With r2SCAN+D4, we obtain for monoclinic SbTe5 in C2, no. 5 a shear modulus of 10 GPa and a Young's modulus of 26 GPa.
With r2SCAN+rVV10, we obtain for monoclinic BeHgO2 in P2_1, no. 4 a shear modulus of 32 GPa and a Young's modulus of 85 GPa.
Calculations on trigonal SrSi4O9 in P321, no. 150 with r2SCAN meta-GGA yield a crystallographic density Dx of 3.62 g cm⁻³, an energy above the convex hull of competing phases of 49 meV atom⁻¹ and a cohesive energy Ec of 6.35 eV per atom.
With r2SCAN+rVV10, we obtain for monoclinic CdAg2GeS4 in Pc, no. 7 a crystallographic density Dx of 4.84 g cm⁻³, an energy above the convex hull of competing phases of -11 meV atom⁻¹ and a cohesive energy Ec of 3.44 eV per atom. When CdAg2GeS4 (orthorhombic) is measured, the density is 4.8334 g/cm³ (calculated from X-ray cell).
With a learned potential, on slabs that it relaxed and DFT didn't, we obtain for cubic V13O16 in I-43m, no. 217 an area-weighted surface energy of the Wulff shape (MLIP-relaxed slabs, no DFT relaxation) of 1.39 J/m2, a relative area of the predominant {hkl} family on the equilibrium crystal shape (ECS), from MLIP-optimized slabs without DFT reoptimization of 79 %, an equilibrium morphology flatness from MLFF-optimised slabs without DFT re-optimisation of 1, an equilibrium crystal shape (ECS) elongation from MLFF-relaxed slabs without DFT relaxation of 1 and a sphericity of the equilibrium crystal shape from slabs relaxed with a machine-learning potential rather than DFT of 0.85.
With HSE06 hybrid DFT, we obtain for rhombohedral gadolinia in R-3m, no. 166 a computed smallest valence-to-conduction band separation at the same k-point of 5.00 eV. Measurements on Gd2O3 (C2/m) find an optical gap of 5.1 eV (roughly, at an unstated temperature, by electron energy-loss spectroscopy, on a thinned polycrystal).
Calculations on trigonal Sc3O in P-3m1, no. 164 with r2SCAN meta-GGA yield a shear modulus of 42 GPa and a Young's modulus of 108 GPa.
Calculations on H_i in orthorhombic PdSiSe in Pca2_1, no. 29 with a hydrogen-like model (on r2SCAN's band mass) (remark: a hydrogen-like estimate) yield a donor depth below Ec of 0.00 eV and an energy separation between the deepest defect level and the nearest band edge of 0.00 eV.
With r2SCAN meta-GGA, we obtain for trigonal Ta7LiO12 in P-31m, no. 162 a net magnetization of 0.00 μ_B/atom.
Calculations on the (10-11) surface plane of hexagonal PtBaSb in P-6m2, no. 187 with RPBE yield a RPBE E_ads(O2, molecular) of -1.74 eV.
Calculations on monoclinic TiAlYCaO6 in P2_1, no. 4 with r2SCAN meta-GGA yield a bulk modulus of 200 GPa.
Calculations on rhombohedral ordered MoSe1.5S0.5 in R3m, no. 160 with r2SCAN meta-GGA yield a mean atomic volume of 21.1 Å3/atom.
With r2SCAN meta-GGA, we obtain for monoclinic niobium(V) oxide in C2/m, no. 12 a crystallographic density Dx of 4.61 g cm⁻³, an energy above the convex hull of competing phases of 35 meV atom⁻¹ and a cohesive energy Ec of 6.72 eV per atom. As measured, Nb2O5 (phase not stated) has a density of 4.47 g/cm³ (theoretical (fully dense)) and a cohesive energy of 6.85 eV per atom (atomization enthalpy at 298 K, from measured heats, thermochemical cycle).
With HSE06 hybrid DFT, we obtain for orthorhombic MoVLiS4 in Pmma, no. 51 a net magnetization of 0.00 μ_B/atom.
With r2SCAN meta-GGA, we obtain for triclinic OsCr7Pb8O32 in P1, no. 1 a computed VBM–CBM gap of 0.54 eV.
With r2SCAN meta-GGA, we obtain for Cd2Ti4N3 in P-3m1 a mean atomic volume of 12.7 Å3/atom.